Calculated properties

Compound & Symmetry & Case & Functional & Remark & Result & experimental value \\
\hline
CrP4 & C2/c, No. 15 & - & BLYP & - & lattice parameter a 5.301 angstrom; cell parameter along the b axis 11.013 angstrom; length of lattice vector c 6.048 angstrom; angle between the a and c axes 111.42 degrees & a = 5.191, b = 10.76, c = 5.771 Å (on the paper's own axes) \\
Cl2CuO2Sr2 & I4/mmm, No. 139 & - & r2SCAN+U & - & lattice parameter a 3.970 angstrom; length of lattice vector c 15.723 angstrom & a = 3.975, c = 15.618 Å (diffraction) \\
C15 ZrCr2 & Fd-3m & - & r2SCAN+D3 & - & spin magnetic moment of Cr 2.34 μB & - \\
Nd2Te3 & Pnma, No. 62 & - & PBE+D3 & - & cell volume per atom 31.6 Å³ per atom & volume 31.72 Å³/atom (153 K, diffraction) \\
α-TeO2 & P41212 & on the r2SCAN+D4 structure & r2SCAN & - & optical dielectric constant 5.11 & electronic permittivity 5.38 (alpha, tetragonal paratellurite, single crystal, along c, 300 K, FT-IR reflectance) \\
chalcopyrite CuGaS2 & - & - & RPBE & - & highest Γ-point phonon frequency including LO-TO splitting 354 1/cm & - \\
D024 Pd3Ti & - & - & MS2 & - & cell volume per atom 14.6 Å³ per atom & Pd3Ti (Pm-3m): volume 13.94 Å³/atom (diffraction) \\
Ba2InTe5Y & Cmc21, No. 36 & - & optB86b-vdW & - & lattice parameter a 4.541 angstrom; cell parameter along the b axis 20.144 angstrom; length of lattice vector c 14.095 angstrom & a = 4.514, b = 20.087, c = 14.093 Å (153 K, X-ray diffraction, on the paper's own axes) \\
Sr-åkermanite (MgO7Si2Sr2) & P-421m, No. 113 & - & r2SCANh & - & formation energy from the elements -3.27 eV per atom & formation enthalpy -921.74 kcal/mol (298 K) \\
chalcopyrite ZnGeAs2 & I-42d & on the r2SCAN structure & G0W0@r2SCAN & - & calculated direct gap E_g^dir 1.05 eV & band gap 1.15 eV \\
O3-CoLiO2 & - & - & LDA & the highest of several in any direction & zone-center LO phonon frequency 644 1/cm & - \\
Ga5Gd3O12 garnet & - & - & HSE06+D3 & in its own antiferromagnetic order & magnetic moment per atom 0.00 μB per atom & - \\
Ni3O8V2 & Cmce, No. 64 & - & PBEsol & in its own antiferromagnetic order & magnetic moment per atom 0.00 μB per atom & - \\
GaMo4S8 & F-43m & - & PBE & - & formation energy from the elements -0.79 eV per atom & - \\
spinel CdCr2O4 & Fd-3m, No. 227 & - & r2SCAN & - & cell volume per atom 11.4 Å³ per atom & volume 11.34 Å³/atom (diffraction) \\
AlF6LiSr (LiSAF) & - & - & B3LYP & - & calculated direct gap E_g^dir 9.82 eV & optical gap 10.4 eV (optical absorption edge) \\
Zn2MoO4(TeO3) & P21 & - & BEEF-vdW & - & formation energy from the elements -1.57 eV per atom & - \\
Al20LaTi2 & Fd-3m, No. 227 & - & rVV10 & - & magnetic moment per atom 0.00 μB per atom & - \\
defect chalcopyrite Ga2S4Zn & I-4, No. 82 & on the r2SCAN structure & HISS & - & calculated E_g 4.09 eV & - \\
M-type hexaferrite BaFe12O19 & - & - & PBE+U & - & lattice parameter a 5.967 angstrom; length of lattice vector c 23.459 angstrom & a = 5.876, c = 23.17 Å (magnetoplumbite (M-type), 298 K) \\
rock-salt SrSe & Fm-3m & - & AM05 & - & incompressibility 43 GPa & bulk modulus 45 GPa (powder, high-pressure X-ray diffraction) \\
pyrochlore O7Ti2Yb2 & - & - & r2SCAN+D4 & - & lattice parameter a 9.993 angstrom & a = 10.03 Å (cubic pyrochlore, 300 K, powder X-ray diffraction) \\
Br2Mn & P-3m1, No. 164 & - & HSE06 & - & cell volume per atom 31.4 Å³ per atom & - \\
La2ZrS5 & Pnma & - & PBE0 & - & cell volume per atom 21.9 Å³ per atom & volume 21.71 Å³/atom (100 K, diffraction) \\